DFT results

## Pb3STe2 (No. 139)
GGA-PBE results
calculated energy gap: 0.20 eV

## CdS (No. 154)
HSE06@PBE results
calculated energy gap: 1.82 eV
lab value: CdS (hexagonal, P63mc): band gap 2.53 eV

## wurtzite CuCl (P63mc)
HSE results
calculated energy gap: 2.41 eV
lab value: CuCl (γ): band gap 3.39 eV (0 K, direct)

## Ta2CaSrO6 (No. 123)
HSE results
calculated energy gap: 0.00 eV

## NaLi2F3 (Immm), at 4.5 GPa
r²SCAN results
calculated energy gap: 8.98 eV

## 3R-WS2
DFT-LDA results
calculated energy gap: 0.94 eV
lab value: optical gap 2.07 eV (3R)

## Nb2SnBa3O9 (No. 164)
PBE0 results
calculated energy gap: 2.70 eV

## MoWS2Se2 (No. 156), (0001) biaxial strain, ε = +3%
PBE0@PBE results
calculated energy gap: 1.66 eV
lab value: MoWS2Se2 (alloy, P63/mmc): optical gap 1.74 eV (nanostructure, UV-Vis absorbance)

## Al4NPAs2 (Pmm2)
HSE03 results
calculated energy gap: 0.00 eV

## Bi2Sb2SeTe5 (Cm), +1.5% uniaxial strain along [010]
HSE06@PBE results
calculated energy gap: 0.20 eV

## Ca2BaSb2 (No. 164), using the BaCa2Bi2 cell parameters
DFT-LDA results
calculated energy gap: 1.06 eV

## GaLiAu (No. 216), using the AuZnGa cell parameters
DFT-LDA results
calculated energy gap: 0.00 eV

## Zr3HfO8 (No. 111), (110) biaxial strain, ε = -3%
HSE results
calculated energy gap: 5.68 eV

## ZrS3 (No. 11)
DFT-LDA results
calculated energy gap: 0.96 eV
lab value: optical gap 2.2 eV (ZrSe3 type, optical absorption)

## LiSbTe2 (R-3m)
GGA-PBEsol results
calculated energy gap: 0.67 eV

## spinel In2ZnO4, +2% strain applied along the [111] axis
HSE06@PBE results
calculated energy gap: 2.54 eV

## PbRb2O3 (No. 63), +0.8% strain applied along the [100] axis
HSE06@PBE results
calculated energy gap: 2.77 eV

## PdSeS (No. 29), (001) biaxial strain, ε = +2%
GGA-PBE results
calculated energy gap: 0.00 eV
lab value: unstrained PdSeS (PdS2 type): band gap 0.65 eV

## BiSbSe3, two-dimensional structure, -1% in-plane biaxial strain
HSE results
remark: doubtful: the step to a band edge, which was taken from another method's bands, may not hold here
calculated energy gap: 1.15 eV

## GaAlN2 (P3m1), P3m1 order with 25% unlike pairs
HSE06@PBE results
calculated energy gap: 4.11 eV

## rutile (TiO2)
GW (G0W0 from PBE) results
calculated energy gap: 3.16 eV
lab value: band gap 3.0 eV (rutile)

## GeBi2Sb2Se7 (P3m1)
HSE06@PBE results
remark: doubtful: the step to a band edge, which was taken from another method's bands, may not hold here
calculated energy gap: 0.29 eV

## Ag3TlO2 (No. 166), under an applied pressure of 7.5 GPa
HSE results
calculated energy gap: 0.00 eV

## LiKTe2 (No. 194), under an applied pressure of 0.5 GPa
GGA-PBE results
calculated energy gap: 0.00 eV

## LiCO2 (No. 14)
HSE06@PBE results
calculated energy gap: 5.09 eV

## Pb2SbBr (No. 156), (0001) biaxial strain, ε = +0.75%
r²SCAN results
calculated energy gap: 0.53 eV

## Cd5PbS2Se4 (No. 8), +1.5% strain applied along the [010] axis
PBE0 results
calculated energy gap: 2.13 eV

## Hg4SSeTe2 (P3m1), on the lattice of Cd4SSeTe2
MS2 results
calculated energy gap: 0.00 eV

## SnSi3O8 (Pmm2), -1% uniaxial strain along [001]
GGA-PBE results
calculated energy gap: 3.19 eV

## TiSnS4 (P-3m1), -0.8% biaxial strain in the (0001) plane
PBE+D3(BJ) results
calculated energy gap: 0.28 eV

## Sc2LaN3 (No. 164)
GGA-PBE results
calculated energy gap: 0.00 eV

## BaCsI3 (No. 62), uniaxial ε_[001] = -2.25%, ε⊥ = 0
r²SCAN results
calculated energy gap: 4.15 eV